First-principles data

Within r2SCAN, SnCO₃ (R-3c, #167) is found to have a volume per atom of 14.1 Å3/atom.

CIPS (InCuP₂S₆) was studied in r2SCAN, where its volume per atom equals 22.1 Å3/atom.

InNi₆Te₂ (Cmcm, #63) was studied in r2SCAN+rVV10, where its volume per atom equals 14.9 Å3/atom.

Within r2SCAN, HfZr2 (P-6m2) (no spin) is found to have a volume per atom of 22.9 Å3/atom.

Within r2SCAN, RuNi₃Co₂P₃ (Amm2, #38) is found to have a volume per atom of 11.2 Å3/atom.

When BeLiN (P21/c) is measured, the volume is 8.58 Å³/atom (diffraction). Within r2SCAN, BeLiN (R-3m, #166) is found to have a volume per atom of 7.1 Å3/atom.

Within r2SCAN+rVV10, ErLuCl6 (Amm2) is found to have a volume per atom of 23.0 Å3/atom.

Within r2SCAN, ZrPbLi₂F₈ (I-4, #82) is found to have a volume per atom of 12.5 Å3/atom.

SnP₂O₆ (C2, #5) was studied in r2SCAN+rVV10, where its volume per atom equals 13.6 Å3/atom.

AgPdRa₂ (Fm-3m, #225) was studied in r2SCAN+rVV10, where its volume per atom equals 32.7 Å3/atom.

Ra2DyNbO6 (Fm-3m) was studied in r2SCAN, where its volume per atom equals 15.6 Å3/atom.

GaCu (C2/m, #12) was studied in r2SCAN, where its volume per atom equals 14.2 Å3/atom.

Sr₂BN₂Br (R-3m, #166) was studied in r2SCAN, where its volume per atom equals 21.7 Å3/atom.

Ca2CdBr6 (R-3) was studied in rev-vdW-DF2, where its volume per atom equals 31.1 Å3/atom.

NaB₂AsO₆ (Fdd2, #43) was studied in r2SCAN, where its volume per atom equals 10.7 Å3/atom.

Within r2SCAN+rVV10, Zr₆BeCl₁₂ (R-3, #148) is found to have a volume per atom of 23.2 Å3/atom.

NiCaGe (Pnma, #62) was studied in r2SCAN, where its volume per atom equals 17.8 Å3/atom.

ZnK₄O₃ (Aea2, #41) was studied in r2SCAN, where its volume per atom equals 21.3 Å3/atom.

PbWTa₅ (P4/nmm, #129) was studied in r2SCAN+rVV10, where its volume per atom equals 19.2 Å3/atom.

Within PBEsol, Bi₃Ni₂Er₃ (Imm2, #44) is found to have a volume per atom of 23.5 Å3/atom.

ThTeF2 (Pmmn) was studied in r2SCAN+D4, where its volume per atom equals 19.4 Å3/atom.

ThIr3 (Pm-3m) was studied in PBE, where its volume per atom equals 17.9 Å3/atom.

Ti₂PtTe₄ (C2/m, #12) was studied in r2SCAN+rVV10, where its volume per atom equals 23.8 Å3/atom.

Within r2SCAN+rVV10, NaDyCl4 (P2/c) is found to have a volume per atom of 26.6 Å3/atom.

When SnLi2S3 (C2/c) is measured, the volume is 18.06 Å³/atom (296 K, diffraction). SnLi₂S₃ (Imm2, #44) was studied in r2SCAN+rVV10, where its volume per atom equals 21.7 Å3/atom.

Within r2SCAN, SnBaF₆ (R-3m, #166) is found to have a volume per atom of 15.1 Å3/atom.

Pb₄SF₆ (P-43m, #215) was studied in r2SCAN, where its volume per atom equals 19.8 Å3/atom.

Within r2SCAN, Ca2YO2(PO4) (Cmc21) is found to have a volume per atom of 13.4 Å3/atom.

Within HSE06+D3, Tl₃SbTeS₂ (Cm, #8) is found to have a volume per atom of 29.0 Å3/atom.

Within r2SCAN, Nb₂KS₄ (Pmm2, #25) is found to have a volume per atom of 22.8 Å3/atom.

When PdLu (Pm-3m) is measured, the volume is 19.91 Å³/atom (diffraction). B2 PdLu was studied in r2SCAN, where its volume per atom equals 19.9 Å3/atom.

Within r2SCAN+rVV10, AlTlF₆ (P4₂/m, #84) is found to have a volume per atom of 10.9 Å3/atom.